CaAl2(CO3)2(OH)4·4H2O (P-1): calculated and measured properties

Volume
- calculated, r²SCAN+rVV10: 8.19 Å³/atom
- lab: 8.67 Å³/atom (diffraction)